tetragonal RuGe2 [P4/mmm, #123] by GGA-PBEsol => elastic constant C13 77.53 GPa, elastic constant C33 326.9 GPa, elastic constant C44 52.84 GPa, Poisson's ratio (Hill average) 0.290, longitudinal speed of sound in a polycrystal 5.340 km/s, transverse speed of sound in a polycrystal 2.905 km/s
tetragonal TiCoAl2 [P4/mmm, #123] by r²SCAN => elastic constant C13 112.9 GPa, elastic constant C33 202.7 GPa, elastic constant C44 137.5 GPa, Poisson's ratio (Hill average) 0.231, longitudinal speed of sound in a polycrystal 7.539 km/s, transverse speed of sound in a polycrystal 4.458 km/s
rhombohedral LiNbS3 [R-3, #148] by GGA-PBEsol => elastic constant C13 22.46 GPa, elastic constant C33 59.81 GPa, elastic constant C44 21.45 GPa, Poisson's ratio (Hill average) 0.253, longitudinal speed of sound in a polycrystal 4.632 km/s, transverse speed of sound in a polycrystal 2.664 km/s
tetragonal ScFe2Ga4 [I4/mmm, #139] by GGA-PBEsol => elastic constant C13 56.52 GPa, elastic constant C33 268.5 GPa, elastic constant C44 47.69 GPa, largest spin moment on one atom 1.756 μB, magnetocrystalline anisotropy (positive for an easy axis) -0.084 meV/atom, magnetocrystalline anisotropy per volume (positive for an easy axis) -0.957 MJ/m³
MgAg2ZrSe4 [I-4], on the lattice of MgAg2TiSe4 by HSE => elastic constant C13 55.11 GPa, elastic constant C33 62.69 GPa, elastic constant C44 9.04 GPa, Poisson's ratio (Hill average) 0.438, longitudinal speed of sound in a polycrystal 3.670 km/s, transverse speed of sound in a polycrystal 1.220 km/s
HfNbAg [I4mm] by GGA-PBEsol => elastic constant C13 110.2 GPa, elastic constant C33 211.8 GPa, elastic constant C44 51.29 GPa, Poisson's ratio (Hill average) 0.401, longitudinal speed of sound in a polycrystal 3.914 km/s, transverse speed of sound in a polycrystal 1.592 km/s
trigonal CaRhO6Br [P312, #149], with the lattice vectors of SrRhO6Br by GGA-PBEsol => elastic constant C13 23.77 GPa, elastic constant C33 87.03 GPa, elastic constant C44 23.18 GPa, Poisson's ratio (Hill average) 0.265, longitudinal speed of sound in a polycrystal 5.389 km/s, transverse speed of sound in a polycrystal 3.046 km/s
tetragonal BeMg3S4 [I-42m, #121] by GGA-PBEsol => elastic constant C13 56.96 GPa, elastic constant C33 83.33 GPa, elastic constant C44 35.23 GPa, Poisson's ratio (Hill average) 0.335, longitudinal speed of sound in a polycrystal 6.777 km/s, transverse speed of sound in a polycrystal 3.379 km/s
tetragonal Pb4MgSe2Te3 [I4mm, #107] by GGA-PBEsol => elastic constant C13 9.72 GPa, elastic constant C33 115.6 GPa, elastic constant C44 9.72 GPa, Poisson's ratio (Hill average) 0.285, longitudinal speed of sound in a polycrystal 3.154 km/s, transverse speed of sound in a polycrystal 1.729 km/s
trigonal AlAsSiS [P3m1, #156] by rev-vdW-DF2 => elastic constant C13 12.36 GPa, elastic constant C33 29.28 GPa, elastic constant C44 8.24 GPa, median energy of the optical transitions 4.481 eV, Poisson's ratio (Hill average) 0.248
tetragonal LiZn2AlSe4 [I-4, #82], with the lattice vectors of LiCd2AlSe4 by GGA-PBEsol => elastic constant C13 20.19 GPa, elastic constant C33 51.43 GPa, elastic constant C44 27.25 GPa, Poisson's ratio (Hill average) 0.211, longitudinal speed of sound in a polycrystal 3.877 km/s, transverse speed of sound in a polycrystal 2.347 km/s
tetragonal RbPb2F5 [I4/mmm, #139] by r2SCAN+rVV10 => elastic constant C13 12.34 GPa, elastic constant C33 43.74 GPa, elastic constant C44 14.74 GPa, Poisson's ratio (Hill average) 0.269, longitudinal speed of sound in a polycrystal 3.064 km/s, transverse speed of sound in a polycrystal 1.723 km/s
tetragonal TiCr2Pd9 [P4/mmm, #123] by GGA-PBEsol => elastic constant C13 157.5 GPa, elastic constant C33 258.4 GPa, elastic constant C44 117.7 GPa, largest spin moment on one atom 2.869 μB, Poisson's ratio (Hill average) 0.311, longitudinal speed of sound in a polycrystal 5.322 km/s
9R-ZnS by r²SCAN => elastic constant C13 44.97 GPa, elastic constant C33 149.7 GPa, elastic constant C44 30.09 GPa, Poisson's ratio (Hill average) 0.304, longitudinal speed of sound in a polycrystal 5.514 km/s, transverse speed of sound in a polycrystal 2.928 km/s; vs measured: ZnS (F-43m): transverse speed of sound 2.78 km/s (from the shear modulus and density); ZnS (sphalerite, F-43m): Poisson's ratio 0.31 (isotropic polycrystal average), longitudinal speed of sound 5.31 km/s (mean value for mineral)
tetragonal Zr4WMn5 [P4/mmm, #123], with the lattice vectors of Ti4WMn5 by r²SCAN => elastic constant C13 184.4 GPa, elastic constant C33 467.8 GPa, elastic constant C44 71.04 GPa, largest spin moment on one atom 0.977 μB, Poisson's ratio (Hill average) 0.346, longitudinal speed of sound in a polycrystal 6.399 km/s
tetragonal Ni2Al [I4/mmm, #139] by GGA-PBEsol => elastic constant C13 178.1 GPa, elastic constant C33 215.2 GPa, elastic constant C44 134.2 GPa, Poisson's ratio (Hill average) 0.372
trigonal Sr2CN2H2 [P-3m1, #164] by HSE => elastic constant C13 31.88 GPa, elastic constant C33 99.00 GPa, elastic constant C44 9.98 GPa, Poisson's ratio (Hill average) 0.334, longitudinal speed of sound in a polycrystal 4.860 km/s, transverse speed of sound in a polycrystal 2.425 km/s
tetragonal ZnPbTe2 [P4/mmm, #123] by optB88-vdW => elastic constant C13 16.03 GPa, elastic constant C33 106.1 GPa, elastic constant C44 13.44 GPa, Poisson's ratio (Hill average) 0.292, longitudinal speed of sound in a polycrystal 3.268 km/s, transverse speed of sound in a polycrystal 1.770 km/s
tetragonal BeHgGeSe4 [I-4, #82] by r²SCAN => elastic constant C13 37.00 GPa, elastic constant C33 63.94 GPa, elastic constant C44 33.14 GPa, Poisson's ratio (Hill average) 0.274, longitudinal speed of sound in a polycrystal 3.605 km/s, transverse speed of sound in a polycrystal 2.012 km/s
tetragonal Co4AgAl5 [P4/mmm, #123] by GGA-PBEsol => elastic constant C13 137.5 GPa, elastic constant C33 186.3 GPa, elastic constant C44 103.5 GPa, largest spin moment on one atom 0.216 μB, Poisson's ratio (Hill average) 0.290, longitudinal speed of sound in a polycrystal 6.413 km/s
tetragonal Ti2RuNi2Ag5 [P4/mmm, #123] by GGA-PBEsol => elastic constant C13 122.1 GPa, elastic constant C33 194.8 GPa, elastic constant C44 85.69 GPa, largest spin moment on one atom 1.150 μB, Poisson's ratio (Hill average) 0.337, longitudinal speed of sound in a polycrystal 4.728 km/s
tetragonal Cu2AuIn [P4/mmm, #123] by GGA-PBEsol => elastic constant C13 125.8 GPa, elastic constant C33 147.8 GPa, elastic constant C44 60.29 GPa, Poisson's ratio (Hill average) 0.375, longitudinal speed of sound in a polycrystal 3.941 km/s, transverse speed of sound in a polycrystal 1.762 km/s
rhombohedral HfZr3S6Se2 [R-3m, #166] by r²SCAN => elastic constant C13 22.03 GPa, elastic constant C33 100.1 GPa, elastic constant C44 29.10 GPa, Poisson's ratio (Hill average) 0.228, longitudinal speed of sound in a polycrystal 4.287 km/s, transverse speed of sound in a polycrystal 2.545 km/s
trigonal Zn6TeS5 [P31m, #157] by GGA-PBEsol => elastic constant C13 42.50 GPa, elastic constant C33 139.8 GPa, elastic constant C44 26.05 GPa, Poisson's ratio (Hill average) 0.310, longitudinal speed of sound in a polycrystal 4.982 km/s, transverse speed of sound in a polycrystal 2.615 km/s
rhombohedral Mo7Co [R-3m, #166] by r²SCAN (remark: not the ground state) => elastic constant C13 177.9 GPa, elastic constant C33 410.9 GPa, elastic constant C44 107.6 GPa, largest spin moment on one atom 1.888 μB, Poisson's ratio (Hill average) 0.311, longitudinal speed of sound in a polycrystal 6.340 km/s
1T-TaS2 [P-3m1] by rev-vdW-DF2 => elastic constant C13 13.05 GPa, elastic constant C33 52.63 GPa, elastic constant C44 18.34 GPa, Poisson's ratio (Hill average) 0.202
L10 VRh by GGA-PBEsol => elastic constant C13 193.4 GPa, elastic constant C33 403.1 GPa, elastic constant C44 136.2 GPa, Poisson's ratio (Hill average) 0.316, longitudinal speed of sound in a polycrystal 6.454 km/s, transverse speed of sound in a polycrystal 3.346 km/s
ScInPbI6 [P312] by r²SCAN => elastic constant C13 9.41 GPa, elastic constant C33 14.55 GPa, elastic constant C44 5.95 GPa, Poisson's ratio (Hill average) 0.344, longitudinal speed of sound in a polycrystal 2.073 km/s, transverse speed of sound in a polycrystal 1.011 km/s
tetragonal Cr2FeGaN [P4/mmm, #123] by GGA-PBEsol => elastic constant C13 131.9 GPa, elastic constant C33 450.2 GPa, elastic constant C44 119.3 GPa, largest spin moment on one atom 1.187 μB, Poisson's ratio (Hill average) 0.275, longitudinal speed of sound in a polycrystal 7.423 km/s
CdHgSe2 [P4/mmm], on the lattice of CdHgS2 by r²SCAN => elastic constant C13 78.61 GPa, elastic constant C33 198.3 GPa, elastic constant C44 24.98 GPa, Poisson's ratio (Hill average) 0.362, longitudinal speed of sound in a polycrystal 4.218 km/s, transverse speed of sound in a polycrystal 1.960 km/s
rhombohedral BaIrCu2 [R-3m, #166], with the lattice vectors of BaNiCu2 by r²SCAN => elastic constant C13 34.72 GPa, elastic constant C33 126.6 GPa, elastic constant C44 8.74 GPa, Poisson's ratio (Hill average) 0.370
hR3-CaSi2 by DFT-LDA => elastic constant C13 26.72 GPa, elastic constant C33 146.8 GPa, elastic constant C44 49.71 GPa, Poisson's ratio (Hill average) 0.203, longitudinal speed of sound in a polycrystal 7.378 km/s, transverse speed of sound in a polycrystal 4.503 km/s